With vdW-DF-C09, we obtain for CoNiI4 [C2/m] (+1% biaxial strain in the (100) plane) a magnetic moment of 0.49 μB per atom.

Calculations on HfVMo2 [P2/m] with PET-OMat-S (machine-learned potential) yield a volume of 16.5 Å³ per atom.

With HSEsol, we obtain for EuSrAsI [R3m] (+4.5% shear strain between [1-100] and [0001]) a calculated band gap of 0.96 eV.

Calculations on Mg4TiSiO8 [F-43m] with PBE0+D3(BJ)-ATM yield a calculated band gap of 7.31 eV.

Calculations on ordered Mn2Ga0.5Al0.5C2 [C2/m] (fixed Mn4GaAlB4 cell) with WC yield a density of states within about 0.2 eV of the Fermi level of 0.620 states/eV per atom, a spin polarisation near the Fermi level of -21.95 % and a largest spin moment on one atom of 1.462 μB.

With CHGNet 0.3.0 (machine-learned potential), we obtain for LaCu2Si2 [I4/mmm] a volume of 17.2 Å³ per atom.

In the lab, unstrained SiO2 (P3221) shows a volume of 12.54 Å³/atom (diffraction). Calculations on alpha-quartz SiO2 [P3221] (biaxial ε∥ = +1%, (0001) plane) with PBEsol yield a volume of 13.1 Å³ per atom.

With PBE, we obtain for Cd3Se2Te [P3m1] a lattice constant a of 4.489 Å, a lattice constant c of 10.99 Å, a density of 5.389 g/cm³, a mean distance to the nearest neighbour of 2.713 Å, a shortest distance from Te to its first shell of neighbours of 2.816 Å and a longest distance from Te to its first shell of neighbours of 2.865 Å.